Simulation summary

According to GGA-PBEsol, Mn2Co3Al (space group Cmmm) (+0.75% biaxial strain in the (100) plane) has a lowest zone-centre optic mode frequency (negative when imaginary) of 146.8 cm^-1.
At the GGA-PBEsol level, HfPt (space group Pmma) shows a lowest zone-centre optic mode frequency (negative when imaginary) of 50.87 cm^-1.
At the r²SCAN level, InSn7 (space group #121) shows a lowest zone-centre optic mode frequency (negative when imaginary) of 28.62 cm^-1.
According to HSE03, InTiGa2 (space group #123) has a lowest zone-centre optic mode frequency (negative when imaginary) of 109.6 cm^-1.
At the GGA-PBEsol level, B3N2P (space group Imm2) shows a lowest zone-centre optic mode frequency (negative when imaginary) of 358.3 cm^-1.
At the HSE level, Ge3Si2C3 (space group #42) shows a lowest zone-centre optic mode frequency (negative when imaginary) of 175.6 cm^-1.
According to r2SCAN+D3(BJ), AuGaTe2 (space group #1) (under biaxial strain of +0.5% in the (001) plane) has a lowest zone-centre optic mode frequency (negative when imaginary) of 27.51 cm^-1.
According to HSE, Y2In2S (space group #166) has a lowest zone-centre optic mode frequency (negative when imaginary) of 46.23 cm^-1.
According to r²SCAN, Li4BaSb2 (space group #166) has a lowest zone-centre optic mode frequency (negative when imaginary) of 62.72 cm^-1.
At the HSE level, Al3Ga2Sb2As3 (space group #8) shows a lowest zone-centre optic mode frequency (negative when imaginary) of 57.43 cm^-1.
At the HSE level, ordered Cd0.25Hg0.75S (space group #215) (lattice parameters set to MgHg3S4 values) shows a lowest zone-centre optic mode frequency (negative when imaginary) of 22.90 cm^-1.
At the SOGGA level, CsSnF2Br (space group #8) shows a lowest zone-centre optic mode frequency (negative when imaginary) of 46.37 cm^-1.
At the r2SCAN+rVV10 level, GeS (space group #156) (under biaxial strain of +1% in the (0001) plane) shows a lowest zone-centre optic mode frequency (negative when imaginary) of 240.9 cm^-1.
According to EAM (force field), PtAg3 (space group #221) (+2% strain applied along the [111] axis) has a lowest zone-centre optic mode frequency (negative when imaginary) of 94.55 cm^-1.
At the GGA-PBEsol level, Ca2CuO2Br (space group #166) shows a lowest zone-centre optic mode frequency (negative when imaginary) of 77.55 cm^-1, an ε_∞ (isotropic average) of 4.176, a direction-averaged lattice contribution to the thermal conductivity at room temperature of 5.152 W/mK, a lattice thermal conductivity perpendicular to the c axis at room temperature of 5.627 W/mK, a lattice thermal conductivity in the c direction at room temperature of 4.202 W/mK and an isotopically pure lattice thermal conductivity κ_pure at room temperature, averaged over x, y and z of 5.230 W/mK.
According to PET-OMat-S (machine-learned potential), Sr2ZrMnO6 (space group #225) (remark: not the ground state) has a lowest zone-centre optic mode frequency (negative when imaginary) of -103.4 cm^-1.
At the r2SCAN+D3(BJ) level, epsilon-InSe (space group #187) (under biaxial strain of -1.2% in the (0001) plane) shows a lowest zone-centre optic mode frequency (negative when imaginary) of 17.15 cm^-1, a direction-averaged lattice contribution to the thermal conductivity at room temperature of 8.233 W/mK, a lattice thermal conductivity perpendicular to the c axis at room temperature of 11.67 W/mK and an isotopically pure lattice thermal conductivity κ_pure at room temperature, averaged over x, y and z of 8.413 W/mK. As measured, unstrained InSe (R3m) has a thermal conductivity of 8.5 W/(m K) (in the basal plane, 295 K, beam-offset time-domain thermoreflectance). As measured, unstrained InSe (γ, R3m) has a thermal conductivity of 0.76 W/(m K) (along c).
At the r²SCAN level, Cu2ZnPbS4 (space group #82) (remark: metallic, and in good metals electrons carry most of the heat; the lattice part leaves out scattering by electrons, so may be too high) shows a lowest zone-centre optic mode frequency (negative when imaginary) of 72.75 cm^-1, a direction-averaged lattice contribution to the thermal conductivity at room temperature of 6.263 W/mK, a lattice thermal conductivity perpendicular to the c axis at room temperature of 6.521 W/mK, a lattice thermal conductivity in the c direction at room temperature of 5.745 W/mK and an isotopically pure lattice thermal conductivity κ_pure at room temperature, averaged over x, y and z of 6.307 W/mK.
At the EAM (force field) level, MoPt2Au (space group #123) shows a lowest zone-centre optic mode frequency (negative when imaginary) of 65.39 cm^-1.
According to optB88-vdW, ordered MgSe0.5Te0.5 (space group #166) has a lowest zone-centre optic mode frequency (negative when imaginary) of 77.47 cm^-1.
At the r²SCAN level, ZnGa2SiN4 (space group #121) shows a lowest zone-centre optic mode frequency (negative when imaginary) of 187.5 cm^-1, an ε_∞ (isotropic average) of 5.122, a long-wavelength index of refraction (isotropic average) of 2.263 and a birefringence (n_e − n_o) of -0.013.
At the HISS level, delta-Al3Ni2 (-3% strain along [11-20], no Poisson relaxation) shows a lowest zone-centre optic mode frequency (negative when imaginary) of 220.1 cm^-1.
At the HSE level, MgNb2Ni3 (space group #123) (under biaxial strain of +0.8% in the (001) plane) shows a lowest zone-centre optic mode frequency (negative when imaginary) of 94.07 cm^-1.
At the r2SCAN+D3(BJ) level, TiZrPtS6 (space group P3m1) shows a lowest zone-centre optic mode frequency (negative when imaginary) of 27.53 cm^-1.
At the r²SCAN level, cristobalite-type AlPO4 (space group #82) (+2.25% strain applied along the [100] axis) shows a lowest zone-centre optic mode frequency (negative when imaginary) of 107.2 cm^-1.
At the HSE level, AgGaSTe (space group #9) shows a lowest zone-centre optic mode frequency (negative when imaginary) of 35.93 cm^-1.
At the MACE-MPA-0 (machine-learned potential) level, YCuMnGe2 (space group I-4m2) (+1.5% uniaxial strain along [110]) shows a lowest zone-centre optic mode frequency (negative when imaginary) of 90.94 cm^-1.
According to r²SCAN, Pb2MgSn3Se6 (space group #12) has a lowest zone-centre optic mode frequency (negative when imaginary) of -41.39 cm^-1.
At the PET-OMat-S (machine-learned potential) level, L12 MnNi3 (+2% strain along [110], no Poisson relaxation) shows a lowest zone-centre optic mode frequency (negative when imaginary) of 198.5 cm^-1.
At the GGA-PBEsol level, La3ZnAl3Si2 (space group #189) shows a lowest zone-centre optic mode frequency (negative when imaginary) of 79.73 cm^-1, a phonon resistivity ρ_ph perpendicular to c at room temperature of 67.23 μΩ cm, a phonon-limited resistivity along the c axis at room temperature of 85.17 μΩ cm, an e-ph coupling constant of 0.371 and a mean free path of electrons at room temperature of 5.047 nm.
According to PET-OMat-S (machine-learned potential), La3InS (space group #221) has a lowest zone-centre optic mode frequency (negative when imaginary) of 43.82 cm^-1.
According to PET-OMat-S (machine-learned potential), V6IrGa (space group #200) has a lowest zone-centre optic mode frequency (negative when imaginary) of 125.6 cm^-1.